Simulation summary

| crystal | space group | case | method | result |
|---|---|---|---|---|
| Hf2NbFe | P3m1 | - | DFT-r2SCAN | V/N 18 Å^3/atom |
| RuSbO4 | I41md | - | LAK | net magnetic moment μ 0.0 Bohr magnetons per atom |
| Be2(BO3)F | R32 | pH: 7 | a Pourbaix diagram (r2SCAN, with tabulated energies of ions and oxides) | aqueous decomposition free energy ΔG_pbx at 1.23 V and pH 7 0.06 eV/atom; fraction of non-O, non-H atoms dissolved or released as gas at pH 7 and 1.23 V 25 %; V(O-containing solid products)/V(parent) at pH 7, E = 1.23 V 1.3 |
| ordered GaAs0.8P0.2 | P63/mmc | - | r2SCAN+rVV10 | V/N 22 Å^3/atom |
| Zr3Co2Pd2In2Sb | I-4m2 | (100) surface | r2SCAN+rVV10 | E_vac − E_F 4.2 eV |
| V4ZnSi3 | I4/mcm | - | DFT-r2SCAN | energy relative to competing phases 182 meV atom⁻¹; atomisation energy per atom 4.61 eV/atom; electronic DOS g(E_F) 0.68 per eV per atom |
| Ga2Te5 | I4/m | - | r2SCAN+rVV10 | net magnetic moment μ 0.0 Bohr magnetons per atom |
| Li3Ni10Mn2O16 | P2221 | - | r2SCAN+U | E_form -1.5 eV/atom |
| V3PdSb3 | P3112 | - | r2SCAN+rVV10 | net magnetic moment μ 0.1 Bohr magnetons per atom |
| Y3In2 | P4/mbm | - | derived from the RPA on formation and cohesion (on r2SCAN's orbitals) | compound E_f per In atom (RPA) -1.11 eV |
| ZnCo4Fe6GeO16 | Cm | - | r2SCAN+U | calculated lowest direct bandgap 1.76 eV |
| Mo2PdCu | P4/nmm | - | DFT-r2SCAN | theoretical density 10.30 g cm⁻³; energy relative to competing phases 137 meV atom⁻¹; atomisation energy per atom 4.74 eV/atom; electronic DOS g(E_F) 0.75 per eV per atom |
| LiFeSe2 | P1 | - | r2SCAN+rVV10 | theoretical density 4.04 g cm⁻³; energy relative to competing phases 28 meV atom⁻¹; atomisation energy per atom 3.73 eV/atom |
| Cu(OH)Br | P21/c | - | r2SCAN+rVV10 | V/N 15 Å^3/atom |
| Sr4VO6 | I4/mmm | - | DFT-HSE06 | calculated VBM–CBM gap 1.5 eV |
| Mg2HfV | P4/nmm | - | DFT-r2SCAN | calculated VBM–CBM gap 0.0 eV |
| Ba2Al2Se5 | C2/c | - | DFT-r2SCAN | E_form -1.7 eV/atom |
| K3Mn5Al2TiO16 | P-1 | - | r2SCAN+rVV10 | E_form -2.5 eV/atom |
| LaHg2 | P63/mmc | (10-11) surface | DFT-r2SCAN | E_surf 0.8 J m-2 |
| CaB2C2 | Cmce | - | r2SCAN+rVV10 | shear modulus μ 89 GPa; modulus of elasticity in tension 219 GPa |
| ZrMnSi | Pnma | - | DFT-r2SCAN | shear modulus μ 99 GPa; modulus of elasticity in tension 236 GPa |
| VZn | Cmmm | - | DFT-r2SCAN | net magnetic moment μ 0.0 Bohr magnetons per atom |
| Mn2TiO6 | Pnc2 | - | r2SCAN+U | shear modulus μ 126 GPa; modulus of elasticity in tension 320 GPa |
| Cd2Sb2O7 | P21 | - | DFT-r2SCAN | net magnetic moment μ 0.0 Bohr magnetons per atom |
| BaBiS2F | Pmn21 | - | r2SCAN+rVV10 | bulk modulus K 42 GPa |
| Sr3WTe5 | Pm | - | DFT-r2SCAN | net magnetic moment μ 0.0 Bohr magnetons per atom |
| ScAgC | P4/mmm | - | DFT-r2SCAN | theoretical density 6.24 g cm⁻³; energy relative to competing phases 44 meV atom⁻¹; atomisation energy per atom 5.19 eV/atom; electronic DOS g(E_F) 0.30 per eV per atom |
| PtSiO4 | P-1 | - | DFT-r2SCAN | theoretical density 6.41 g cm⁻³; energy relative to competing phases 86 meV atom⁻¹; atomisation energy per atom 5.36 eV/atom |
| ScFeC2 | P63/mmc | - | DFT-PBEsol | theoretical density 5.21 g cm⁻³; energy relative to competing phases 85 meV atom⁻¹; electronic DOS g(E_F) 0.55 per eV per atom |
| GeTc2O6 | P42/mnm | - | r2SCANh | calculated lowest direct bandgap 2.23 eV; theoretical density 6.47 g cm⁻³; energy relative to competing phases 10 meV atom⁻¹ |
| Sr3Nb2CS4 | P2/m | - | DFT-r2SCAN | E_form -1.8 eV/atom |
| MgBeC | P4/nmm | - | DFT-r2SCAN | calculated lowest direct bandgap 2.14 eV |